Simulation summary

1. InTaF6 (Fm-3m): DFT-HSE06 calculated direct band gap 4.69 eV
2. MgNi2Sb (P63/mmc): DFT-r2SCAN V/N 15 Å^3/atom; vs lab value: MgNi2Sb (Fm-3m): volume = 13.84 Å³/atom (diffraction)